Simulation summary

Measurements on V2Lu2O7 (pyrochlore, Fd-3m) at ambient pressure find a saturation moment per atom of 0.169 μB (4.2 K). PBEsol predicts that pyrochlore V₂Lu₂O₇ in No. 227 (P = 6 GPa) has a magnetic moment per atom of 0.2 Bohr magnetons per atom.
r²SCAN predicts that GaFe₂La in No. 194 (at the lattice parameters of LaFe₂Si) has a transverse sound velocity vt of the polycrystalline aggregate of 2.294 km s⁻¹ and a Debye temperature from elastic wave velocities of 288.1 K.
PBEsol gives Al5Te6 in C2/m (on the lattice of In5Te6) a mean density of states in a window of roughly ±0.4 eV centred on EF of 0.316 states/eV per atom, a Voigt–Reuss–Hill shear modulus of 15.18 GPa, a Hill-averaged Young's modulus of 35.57 GPa, a ν (Hill average) of 0.171, a polycrystalline longitudinal sound velocity of 2.902 km s⁻¹ and a transverse sound velocity vt of the polycrystalline aggregate of 1.828 km s⁻¹.
PBEsol predicts that Ti₂TaO₆ in No. 163 has a formation energy per atom of -3.0 eV/atom.
PBE0-1/3 predicts that PbCsBr₃ in No. 140 has a calculated energy band gap of 3.6 eV.
BLYP predicts that SnSrAg₂Se₄ in No. 121 (remark: doubtful: it includes the strain energy of another functional's geometry) has a formation energy per atom of -0.7 eV/atom.
WC predicts that CaZrIrAl in F-43m has a ν (Hill average) of 0.323, a polycrystalline longitudinal sound velocity of 4.882 km s⁻¹, a transverse sound velocity vt of the polycrystalline aggregate of 2.494 km s⁻¹ and a Debye temperature from elastic wave velocities of 318.4 K.
HSE06 gives Ge₃SbO₄F₃ in No. 146 (at the lattice parameters of Ge₃PO₄F₃) a calculated energy band gap of 3.5 eV.
Experiment gives ZnS (8-layer polytype, P63mc) a volume of 19.71 Å³/atom (diffraction). TM predicts that 9R-ZnS (remark: doubtful: the cell isn't fully relaxed) has a cell volume per atom of 19 Å3/atom.
r²SCAN gives Sn₇Au₂Ca in No. 139 (+2.25% [001] uniaxial strain, lateral dimensions fixed) a mean density of states in a window of roughly ±0.2 eV centred on EF of 0.404 states/eV per atom and a uniaxial stress (+ tensile, − compressive) of 1.690 GPa.
rev-vdW-DF2 predicts that HfTiTe4 in C2/m has a cell volume per atom of 28 Å3/atom.
PBEsol predicts that Y₂O₂Te in No. 139 (remark: doubtful: two programs disagree under PBEsol) has an optical birefringence (extraordinary minus ordinary) of -0.372.
PBEsol predicts that SnCr₇ in No. 139 (remark: doubtful) has a formation energy per atom of 0.2 eV/atom.
HSE06 gives Sn₂MgPb₂S₅ in No. 166 a calculated Eg^dir of 0.641 eV.
rVV10 gives BiSnNi in No. 166 (remark: without LO-TO splitting) an ω_max(Γ) of 189 1/cm.
PBEsol predicts that TiMgF₆ in No. 163 (-1.5% strain applied along the [0001] axis) has a cell volume per atom of 12 Å3/atom.
rSCAN predicts that NiAs-type NbS in No. 194 (starting from the NiAs-type structure) has a mean density of states in a window of roughly ±0.2 eV centred on EF of 0.658 states/eV per atom and a ⟨vF⟩ of 5.418 10⁵ m/s.
mBJ gives Hg₅Zn₃S₈ in No. 6 a hole effective mass (harmonic mean over directions) of 0.491 m_0.
r²SCAN gives Pd₆GaTe in No. 123 a mean density of states in a window of roughly ±0.2 eV centred on EF of 0.514 states/eV per atom, a Voigt–Reuss–Hill shear modulus of 42.72 GPa, a Hill-averaged Young's modulus of 117.6 GPa, a c11 of 203.1 GPa, a c12 of 135.3 GPa and a c13 of 138.9 GPa.
sX-LDA predicts that ZrBaPI in No. 160 (remark: doubtful: the average over energy may be far from the value at the Fermi level itself, and can even change the other way) has a mean density of states in a window of roughly ±0.2 eV centred on EF of 0.329 states/eV per atom.
rev-vdW-DF2 gives GeAsS3 in C2/m a cell volume per atom of 23 Å3/atom.
r²SCAN predicts that CuV2O6 in P-1 (+2% uniaxial strain along [001]) has a cell volume per atom of 13 Å3/atom.
PET-MAD-S 1.6 (machine-learned potential) gives CsIH6 in R-3m a lowest zone-centre optic mode frequency (negative when imaginary) of -117.6 1/cm.
r²SCAN predicts that Ni₄Pd₅ in No. 71 (+2% [100] uniaxial strain, lateral dimensions fixed) has an avg. NN distance rNN of 2.584 Å, a d_min(Pd–first shell) of 2.562 Å and a distance from palladium to the furthest atom in its first coordination sphere of 2.793 Å.